| formula | symmetry | system | functional | remark | result | measured |
|---|---|---|---|---|---|---|
| TlMo₃Te₃ | No. 176 | +0.75% uniaxial strain along [11-20] | DFT-PBEsol | - | strain energy 0.121 meV per atom; uniaxial stress (tension positive) 0.275 GPa | - |
| zinc metasilicate | No. 72 | +1% uniaxial strain along [010], other dimensions held | DFT (LDA) | - | CBM effective mass 0.45 m_e | - |
| Pb₃Si₄C₅Ge₂ | No. 8 | on the lattice of Sn3Si4C5Ge2 | DFT-PBEsol | - | DOS near EF (about ±0.4 eV) 0.237 states/eV per atom | - |
| cesium silver antimony chloride double perovskite | - | +3.6% shear strain between [110] and [001] | DFT-PBEsol | without LO-TO splitting | maximum zone-center phonon frequency (no LO-TO splitting) 269 cm⁻¹ | unstrained Cs2AgSbCl6 (Fm-3m): highest zone-centre phonon = 288 cm⁻¹ (powder, Raman) |
| ordered Mg₀.₁₂₅Zn₀.₈₇₅O | No. 156 | -3% biaxial strain in the (0001) plane | DFT-PBEsol | - | mean atomic volume 11.5 A^3/atom | - |
| 4H-silver | No. 194 | - | DFT (r2SCAN) | - | DOS near EF (about ±0.2 eV) 0.266 states/eV per atom | - |
| Ni₅Co₆Rh | No. 156 | +1.6% uniaxial strain along [0001] | DFT-PBE | - | DOS near EF (about ±0.4 eV) 1.183 states/eV per atom; spin polarization near EF -59.80 %; largest on-site spin moment 1.766 Bohr magnetons; strain energy 2.976 meV per atom; uniaxial stress (tension positive) 5.043 GPa | - |
| ordered NiSn₀.₇₅Si₀.₂₅ | No. 6 | +3% biaxial strain in the (010) plane | DFT-PBEsol | - | calculated band-gap energy 0.00 eV | - |